formula; symmetry; system; method; volume per atom [Å³ per atom]; experimental value
2H-gallium monosulfide; -; -; rVV10; 22.3; volume 21.57 Å³/atom (diffraction)
Ba3NiO4; R-3c; -1.2% uniaxial strain along [11-20]; DFT-r2SCAN; 18.4; -